Computed values

AM05 run on L12 TiPt₃ [Pm3̄m], +2.4% biaxial strain in the (001) plane, other dimensions held finished: lowest optical phonon at the zone centre (negative if imaginary) = 94.05 cm⁻¹
LDA run on RuGe [Pm3̄m], +2.4% uniaxial strain along [001], other dimensions held (remark: doubtful) finished: energy relative to the unstrained cell = 10.06 meV/atom
MACE-MPA-0 (machine-learned potential) run on TaVH [Cm], +1.5% biaxial strain in the (001) plane finished: volume = 12 Å³ per atom
PBEsol run on tantala [Pmmn], +2.25% uniaxial strain along [010], other dimensions held finished: mean distance to the nearest neighbour = 1.950 Å, shortest distance from Ta to its first shell of neighbours = 1.928 Å, longest distance from Ta to its first shell of neighbours = 2.246 Å
r2SCAN run on Sr₂Pd₄As₂SbP [P4mm], +2.4% biaxial strain in the (100) plane, other dimensions held finished: mean distance to the nearest neighbour = 2.715 Å, shortest distance from Sb to its first shell of neighbours = 2.682 Å, longest distance from Sb to its first shell of neighbours = 2.850 Å
PBE run on InAlN₂ [Cm], -2.25% uniaxial strain along [010] finished: calculated smallest direct gap = 1.198 eV [expt.: Al0.5In0.5N (alloy, wurtzite, P63mc): optical gap = 2.56 eV (film, sputtered on sapphire, degenerate n-type 10^20-10^21 cm-3, Burstein-Moss shifted)]
PBEsol run on niobium arsenide [I4₁md] finished: volume = 17 Å³ per atom [expt.: volume = 17.39 Å³/atom (diffraction)]
SevenNet-l3i5 (machine-learned potential) run on zinc-blende silicon carbide, +3% uniaxial strain along [110], other dimensions held finished: energy relative to the unstrained cell = 11.42 meV/atom, uniaxial stress, positive in tension = 11.48 GPa